Calculated properties

crystal  symmetry  case  experimental value  method  result
RbAgO  I4/mmm  -1.5% biaxial strain in the (001) plane  -  HSE06@PBE  calculated min. direct gap 3.038 eV
TiZrHfSe6  -  two-dimensional (2D) nanosheet, -1.2% biaxial strain in its plane  -  PBE  E_strain 3.360 meV atom⁻¹; average in-plane stress σ2D (+ tensile, − compressive) -0.936 N/m
ordered In0.5Al1.5O3  #8  -  -  PBE  me* 0.34 m₀
InSb-I  -  -  microindentation hardness 220 kgf/mm², or 2.16 GPa, longitudinal speed of sound 3.7 km/s, transverse speed of sound 1.91 km/s (293 K), Debye temperature 200 K (calorimetric, limit at 0 K)  PBE  theoretical Vickers hardness (Hv, empirical model) 2.955 GPa; vL (polycrystal) 3.420 km/s; transverse elastic wave velocity in the polycrystal 1.899 km/s; elastic-constant Debye temperature TD 190.4 K
ordered Ba0.5Ca0.5TiO3  #123  -  -  HSEsol  calculated energy gap 3.22 eV
ordered Hf0.5Ti0.5O2  #7  -0.75% uniaxial strain along [001]  -  PBEsol  cell volume per atom 10.5 Å3/atom
Ga3P2As  #44  -2.4% uniaxial strain along [001]  -  GFN1-xTB (tight binding)  E_strain 2.712 meV atom⁻¹; σ_uniaxial (tensile > 0) -1.535 GPa
ordered In0.5Ga0.5S0.5Se0.5  #160  -  -  PBE+D3(BJ)  cell volume per atom 25.3 Å3/atom
chalcopyrite CuInSe2  I-42d  +0.75% shear strain between [100] and [001]  unstrained CuInSe2 (chalcopyrite, I-42d): band gap 1.04 eV (single crystal, 300 K, spectroscopic ellipsometry)  HSE06  calculated min. direct gap 0.757 eV
InGa3O6  R3  -  (In0.25Ga0.75)2O3 (alloy): band gap 4.55 eV (film)  HSE06@PBE  calculated energy gap 3.43 eV
Mn2SrO4  #62  -  -  PBE+U  unit-cell edge length a 9.497 angstrom; b lattice parameter 3.227 angstrom; unit cell dimension c 10.88 angstrom
ordered CdHf0.5Zr0.5O3  #146  -  -  HSE06@PBE  calculated min. direct gap 4.069 eV